| crystal | symmetry | case | functional | remark | result | measured |
|---|---|---|---|---|---|---|
| Be₂KBO₃F₂ | R32 | - | DFT-r2SCAN | - | softest optical mode frequency at q = 0 (negative if unstable) 81.29 cm⁻¹; mean electronic dielectric constant ε_∞ 2.147; directionally averaged long-wavelength refractive index 1.465; birefringence Δn (n_e − n_o) -0.081 | refractive index = 1.41 (at 400 nm, along c), size of the birefringence = 0.088 (at 400 nm, optically negative) |
| Li₂H₄O₂BrI | Pmm2 | ε = +1% along [001], all other strain components zero | DFT-r2SCAN | - | softest optical mode frequency at q = 0 (negative if unstable) 33.53 cm⁻¹; mean electronic dielectric constant ε_∞ 2.968; directionally averaged long-wavelength refractive index 1.723 | - |
| ordered CaCuAs₀.₅Sb₀.₅ | P6̄m2 | under biaxial strain of +2.4% in the (101̄0) plane, other dimensions fixed | DFT-PBEsol | - | softest optical mode frequency at q = 0 (negative if unstable) 59.54 cm⁻¹ | - |
| Pt₄MoHf | Pmmm | - | PET-OMat-S (machine-learned potential) | - | softest optical mode frequency at q = 0 (negative if unstable) 73.68 cm⁻¹ | - |
| FeGa | Cmcm | - | DFT-HSE06 | not the ground state | softest optical mode frequency at q = 0 (negative if unstable) 49.02 cm⁻¹ | - |
| TaCa₂CsO₅ | Immm | constrained to the RbCa₂TaO₅ lattice | DFT-r2SCAN | - | softest optical mode frequency at q = 0 (negative if unstable) 90.40 cm⁻¹; mean electronic dielectric constant ε_∞ 3.944; directionally averaged long-wavelength refractive index 1.986 | - |
| ScCa₂C₃ | Immm | - | DFT-HSE06 | - | softest optical mode frequency at q = 0 (negative if unstable) 126.4 cm⁻¹ | - |
| Ag₅Ir₂ | C2/m | - | DFT-r2SCAN | - | softest optical mode frequency at q = 0 (negative if unstable) 70.63 cm⁻¹ | - |
| C54 TiSi₂ | Fddd | (001) biaxial strain, ε = -2.4% | DFT-PBEsol | - | softest optical mode frequency at q = 0 (negative if unstable) 199.5 cm⁻¹ | - |
| TlCoSi | P2₁/m | - | DFT-HSE06 | - | softest optical mode frequency at q = 0 (negative if unstable) 46.28 cm⁻¹ | - |
| YLu2ScO6 | P1 | - | DFT-r2SCAN | - | softest optical mode frequency at q = 0 (negative if unstable) 88.92 cm⁻¹; mean electronic dielectric constant ε_∞ 3.912; directionally averaged long-wavelength refractive index 1.978 | - |
| RuIrCaSi₂ | I4̄m2 | - | DFT-PBEsol | - | softest optical mode frequency at q = 0 (negative if unstable) 161.3 cm⁻¹ | - |
| MgHf4InC2 | P-6m2 | - | DFT-PBEsol | - | softest optical mode frequency at q = 0 (negative if unstable) 36.41 cm⁻¹; e-ph resistivity at 300 K (I ∥ ab) 14.51 μΩ·cm; c-axis electron-phonon resistivity at 300 K 95.66 μΩ·cm; total EPC strength λ 0.276; electron MFP at 300 K 9.205 nm | - |
| Pt8Ga | I4/mmm | - | PET-OMat-S (machine-learned potential) | - | softest optical mode frequency at q = 0 (negative if unstable) 80.29 cm⁻¹ | - |
| ScLiK₂I₂Br₄ | I4/m | under biaxial strain of +1.5% in the (110) plane, other dimensions fixed | DFT-PBEsol | - | softest optical mode frequency at q = 0 (negative if unstable) 12.60 cm⁻¹; mean electronic dielectric constant ε_∞ 3.800; directionally averaged long-wavelength refractive index 1.949 | - |
| Sn₂BiNaO₆ | Imm2 | - | DFT-PBEsol | - | softest optical mode frequency at q = 0 (negative if unstable) -50.24 cm⁻¹; mean electronic dielectric constant ε_∞ 5.305; directionally averaged long-wavelength refractive index 2.303 | - |